{"compound": "Ta2IrNi8", "space_group": "C2/m", "system": "under biaxial strain of +0.75% in the (001) plane", "method": "PET-OMat-S (machine-learned potential)", "volume [Å^3/atom]": 12.4}
{"compound": "InGa2Al2P5", "space_group": "C2221", "method": "HSE", "volume [Å^3/atom]": 21.4}
{"compound": "CoNi3Au3In3", "space_group": "P3m1", "method": "r²SCAN", "volume [Å^3/atom]": 16.8}
{"compound": "Au5Cu", "space_group": "P-62m", "method": "SevenNet-l3i5 (machine-learned potential)", "volume [Å^3/atom]": 17.3}
{"compound": "CdZnSSe", "space_group": "P63mc", "method": "GGA-PBEsol", "volume [Å^3/atom]": 23.4}
{"compound": "NbW6Al", "space_group": "P4/mmm", "method": "r²SCAN", "volume [Å^3/atom]": 16.0}
{"compound": "MnP-type ZrTe", "space_group": "Pnma", "method": "r²SCAN", "volume [Å^3/atom]": 24.8, "experiment": "volume = 24.20 Å³/atom (293 K, diffraction)"}
{"compound": "SiO2", "space_group": "P212121", "system": "+1% biaxial strain in the (001) plane", "method": "Tersoff (force field)", "volume [Å^3/atom]": 15.5, "experiment": "unstrained SiO2 (P212121): volume = 15.57 Å³/atom (diffraction)"}
{"compound": "Hf2Sn3Te10", "space_group": "P-3m1", "system": "-1% biaxial strain in the (0001) plane", "method": "r2SCAN+D3(BJ)", "volume [Å^3/atom]": 31.7}
{"compound": "Y4PdCu2Zn", "space_group": "R-3m", "method": "HSE", "volume [Å^3/atom]": 21.8}
{"compound": "K2Cu2TiSe4", "space_group": "C222", "method": "SevenNet-l3i5+D3(BJ) (machine-learned potential)", "volume [Å^3/atom]": 23.2}
{"compound": "GaAl3As2P2", "space_group": "Pm", "system": "-1.5% strain applied along the [010] axis", "method": "r²SCAN", "volume [Å^3/atom]": 21.4}
{"compound": "Fe3Sn", "space_group": "P63/mmc", "method": "PET-OMat-S (machine-learned potential)", "volume [Å^3/atom]": 13.9, "experiment": "volume = 13.98 Å³/atom (diffraction)"}
{"compound": "Pd7Al", "space_group": "I4/mmm", "method": "r²SCAN", "volume [Å^3/atom]": 14.7}
{"compound": "C18H12N2O2", "space_group": "P-1", "method": "rVV10", "volume [Å^3/atom]": 9.4, "experiment": "volume = 9.83 Å³/atom (diffraction)"}
{"compound": "ordered BBr1.5I1.5", "space_group": "Pm", "system": "under 6 GPa", "method": "HSE06+D3", "volume [Å^3/atom]": 26.0}
{"compound": "BaVAsO6", "space_group": "P312", "method": "PET-MAD-S 1.6+D3(BJ) (machine-learned potential)", "volume [Å^3/atom]": 13.6}
{"compound": "Ag2CdGeS3Se", "space_group": "Cm", "method": "HISS", "volume [Å^3/atom]": 23.7}
{"compound": "HfO2", "space_group": "Pnma", "method": "GGA-PBEsol", "volume [Å^3/atom]": 20.6, "experiment": "HfO2 (P21/c): volume = 11.53 Å³/atom (diffraction)"}
{"compound": "2H-BaNiO3", "system": "under biaxial strain of -2% in the (0001) plane", "method": "r²SCAN", "volume [Å^3/atom]": 12.8, "experiment": "unstrained BaNiO3 (P63/mmc): volume = 13.20 Å³/atom (diffraction)"}
{"compound": "C40 NbSi2", "system": "under biaxial strain of +1.5% in the (10-10) plane", "method": "PET-OMat-S (machine-learned potential)", "volume [Å^3/atom]": 15.1, "experiment": "unstrained NbSi2 (P6222): volume = 14.60 Å³/atom (diffraction)"}
{"compound": "IrAl2", "space_group": "Fm-3m", "method": "SCAN+rVV10", "volume [Å^3/atom]": 16.4}
{"compound": "Ca3Ti2O7", "space_group": "Cmc21", "system": "at 20 GPa", "method": "GGA-PBEsol", "volume [Å^3/atom]": 10.6}
{"compound": "Rb2MgMnF6", "space_group": "P4/mmm", "system": "under biaxial strain of +0.5% in the (001) plane", "method": "GGA-PBEsol", "remark": "not the ground state", "volume [Å^3/atom]": 14.3}
{"compound": "ZrPtAl", "space_group": "P-62m", "system": "-2% strain applied along the [1-100] axis", "method": "GGA-PBEsol", "volume [Å^3/atom]": 17.4}
{"compound": "Co6TiSi4", "space_group": "P-6m2", "method": "GGA-PBEsol", "volume [Å^3/atom]": 11.3}
{"compound": "Co6IrGe4", "space_group": "P3m1", "method": "SevenNet-0 (machine-learned potential)", "volume [Å^3/atom]": 13.2}
{"compound": "FePt3Ni3", "space_group": "R3m", "method": "EAM (force field)", "volume [Å^3/atom]": 12.6}
{"compound": "Mn2Se3", "space_group": "P21/m", "method": "MACE-MPA-0 (machine-learned potential)", "volume [Å^3/atom]": 21.1}
{"compound": "RuPtCu2Al2", "space_group": "Fmm2", "method": "r²SCAN", "volume [Å^3/atom]": 13.9}
{"compound": "CaSbO3", "space_group": "R-3", "method": "vdW-DF2", "volume [Å^3/atom]": 15.3}
{"compound": "CCl3F3Si", "space_group": "C2/m", "system": "at 2 GPa", "method": "rVV10", "volume [Å^3/atom]": 17.9, "experiment": "CCl3F3Si (C2/m) at ambient pressure: volume = 21.24 Å³/atom (diffraction)"}